DFT results

crystal & symmetry & case & functional & volume [Å³ per atom] & expt. \\
\hline
LiNbIrGa & F$\bar{4}$3m, No. 216 & - & HSE12 & 14.1 & - \\
Sr$_{2}$ZnPSb & Cmc2$_{1}$, No. 36 & under 4 GPa & PBEsol & 25.5 & - \\
Cs3RbSe2 & Fmmm & - & r2SCAN & 48.5 & - \\
BaScCuSe$_{3}$ & Cmcm, No. 63 & [100] axis strained uniaxially by -3% & SevenNet-l3i5 (machine-learned potential) & 24.2 & - \\
InAl$_{4}$N$_{2}$P$_{3}$ & R3m, No. 160 & - & HSE06 & 17.2 & - \\
TaPt$_{3}$ & Pm$\bar{3}$m, No. 221 & biaxially strained by +1% in the (110) plane & SevenNet-0 (machine-learned potential) & 16.1 & unstrained TaPt3 (Pmmn): volume 15.39 Å³/atom (diffraction) \\
ordered Sn$_{0.25}$Si$_{0.75}$Te$_{2}$ & C2, No. 5 & - & HSE06 & 36.3 & - \\
CsNa$_{2}$VSe$_{4}$ & I$\bar{4}$2m, No. 121 & - & r2SCAN & 31.9 & - \\
Ta$_{3}$Mn$_{8}$Cd & P3m1, No. 156 & - & MACE-MPA-0 (machine-learned potential) & 13.3 & - \\
TaV3Co4Si4 & Pm & - & PET-OMat-S (machine-learned potential) & 12.4 & - \\
V$_{5}$Cr$_{4}$ & I4/mmm, No. 139 & - & SevenNet-0 (machine-learned potential) & 12.3 & - \\
Cd$_{4}$Mg$_{3}$S$_{2}$Se$_{5}$ & R3m, No. 160 & - & PBEsol & 20.7 & - \\